Computed values

HfTa [R-3m], (11-20) surface, 6.1 Å film | r2SCAN | computed VBM–CBM gap 0.00 eV
(110) Heusler MnCo2Si surface [Fm-3m], film thickness 5.8 Å | PBE | average DOS within approximately ±0.2 eV of the Fermi level 0.805 states/eV per atom | spin polarisation in the vicinity of the Fermi level 12.49 % | maximum local spin moment 3.232 μ_B
trigonal ordered In0.5Ga0.5Se [P-3m1], 2D sheet, layer number N = 1 | PBEsol+D3(BJ) (remark: doubtful) | valence band maximum below the vacuum level 6.09 eV
ordered Sb2Se1.5Te1.5, 2D sheet | r2SCAN | lattice constant a 4.165 Å | b-axis lattice constant 7.210 Å | thickness d from the bottommost to the topmost atom 7.151 Å
Pd5Ni [P-3m1], (10-10) surface, 7.2 Å film | PBE | nearest-neighbor distance averaged over all atoms 2.628 Å | film thickness (nucleus to nucleus) 6.306 Å | minimum atomic pair distance r_min 2.479 Å
NiAl, (110)-cut slab, around 8 angstroms thick, outermost aluminum swapped out for platinum | PBE | average DOS within approximately ±0.2 eV of the Fermi level 0.786 states/eV per atom
(010) orthorhombic TiSi surface [Cmmm], film thickness 4.2 Å | PBE | nearest-neighbor distance averaged over all atoms 2.630 Å | film thickness (nucleus to nucleus) 2.097 Å | minimum atomic pair distance r_min 2.618 Å
In3Al2As5 [Imm2] | PET-OMAD-S+D3(BJ) (machine-learned potential) | V/N 25.1 Å3/atom
(110) zinc-blende BAs surface, film thickness 15.3 Å | PBE | nearest-neighbor distance averaged over all atoms 2.063 Å | film thickness (nucleus to nucleus) 13.97 Å | minimum atomic pair distance r_min 2.012 Å
Pd | LDA+SOC (remark: doubtful) | average DOS within approximately ±0.4 eV of the Fermi level 1.641 states/eV per atom
beta-GaSe [P63/mmc], point defect Si_{Ga}, 1 in every 16 substituted | PBEsol+D3 | computed electronic gap between occupied and empty levels 0.000 eV
rhombohedral Al3InSb3N [R3m] | r2SCAN | density 4.864 g/cm3 | nearest-neighbor distance averaged over all atoms 2.279 Å | lattice constant a 8.181 Å | c 10.16 Å | nearest-neighbor distance averaged over In atoms 2.417 Å | nearest-neighbor distance averaged over Al atoms 1.961 Å
hexagonal Pt6Au5Zn [P-6m2], point defect Ag_{Au} (site 2 of 3), 20% Ag doping | MS2 | average DOS within approximately ±0.4 eV of the Fermi level 0.490 states/eV per atom
monoclinic HfZrSe2Te2 [Pm], 2D sheet, 2 layers thick | rev-vdW-DF2 (remark: doubtful) | electron work function 5.04 eV
WSSe, P substituting for S in a sheet, 1 in 12 | PBE0@PBE | computed largest eigenvalue gap in the neighborhood of the Fermi level 1.714 eV | computed electronic gap between occupied and empty levels 1.171 eV | net spin magnetic moment per cell 1 μ_B | maximum local spin moment 0.144 μ_B
monoclinic Sn7ZnO8 [Cm], 2D sheet, layer number N = 1 | PBE+D3(BJ) (remark: doubtful) | E_vac − E_CBM 2.62 eV
monoclinic ordered W0.75Mo0.25S2 [Cm], 2D sheet, 2 layers thick | LDA | computed VBM–CBM gap 1.22 eV; vs measured: W0.75Mo0.25S2 (alloy, P63/mmc): optical gap 1.9 eV (1 layer, reflectance contrast at room temperature)
Ta3SeS5, 2D sheet | SevenNet-l3i5 (machine-learned potential) (remark: doubtful: the cell and its end members may not have kept one structure) | mixing energy relative to isostructural TaS2 and TaSe2 sheets -1.693 meV/atom
(100) orthorhombic Si2CN4 surface [Aea2], film thickness 8.3 Å | PBEsol | valence band maximum below the vacuum level 6.57 eV
(100) orthorhombic ordered SnS0.5Se0.5 surface [Pmn21], film thickness 6.2 Å | PBE | nearest-neighbor distance averaged over all atoms 2.570 Å | film thickness (nucleus to nucleus) 3.970 Å | minimum atomic pair distance r_min 2.418 Å
(11-20) rhombohedral Ba2ScTaS6 surface [R-3], film thickness 7.1 Å | HSE06 | valence band maximum below the vacuum level 6.53 eV
Ta2SSe3 [P3m1], I substituting for Se (site 3 of 3), 1 in 12 | PET-MAD-S 1.6 (machine-learned potential) (remark: doubtful: it includes the strain energy of another functional's geometry) | substitution energy 0.41 eV
(11-20) trigonal MgCdSTe surface [P3m1], film thickness 6.5 Å | HSE06@PBE | valence band maximum below the vacuum level 6.30 eV
(10-10) trigonal Ti2NbAl3 surface [P-3m1], film thickness 7.8 Å | PBE (remark: doubtful: it includes the strain energy of another functional's geometry) | γ_surf 1.84 J/m^2